MACE-MPA-0 (machine-learned potential) predicts that Ti2Pt3Zn2 (#166) has a volume of 16.4 Å³ per atom.

GGA-PBEsol gives MgZn2SSe2 (#119) a volume of 22.4 Å³ per atom.

GGA-PBEsol gives Fe (P6/mmm) a volume of 10.0 Å³ per atom. When Fe (Im-3m) is measured, the volume is 11.70 Å³/atom (8 K, diffraction).

GGA-PBEsol predicts that Hf4FeNiAs2 (#6) has a volume of 16.8 Å³ per atom.

GGA-PBEsol gives CsUTiTe5 (#51) a volume of 31.9 Å³ per atom.

PET-MAD-S 1.6 (machine-learned potential) predicts that Ag2AuSn4 (#12) has a volume of 24.1 Å³ per atom.

SevenNet-l3i5 (machine-learned potential) predicts that Sc3CuZnCd2Si2 (Amm2) has a volume of 18.2 Å³ per atom.

HSE06 gives HfIrCoIn (#44) a volume of 16.5 Å³ per atom.

CHGNet 0.3.0 (machine-learned potential) predicts that VAu3 (P63/mmc) (remark: not the ground state) has a volume of 17.1 Å³ per atom.

GGA-PBEsol gives In2Ga2B4AsP7 (#1) a volume of 16.7 Å³ per atom.

optB88-vdW gives Ti3Rh6Sn2Ge (#71) a volume of 15.4 Å³ per atom.

MACE-MPA-0 (machine-learned potential) gives ZrPd3Hg4 (#139) a volume of 19.2 Å³ per atom.

MACE-MPA-0 (machine-learned potential) predicts that Fe4RuCo4Ni (#6) has a volume of 11.8 Å³ per atom.

vdW-DF-C09 gives PtNb2Te6 (C2/m) a volume of 26.7 Å³ per atom.

HSE06 predicts that Cu2GeS3 (#36) has a volume of 18.7 Å³ per atom.

r²SCAN predicts that WO2 (Fm-3m) has a volume of 9.8 Å³ per atom. As measured, WO2 (P21/c) has a volume of 11.09 Å³/atom (diffraction).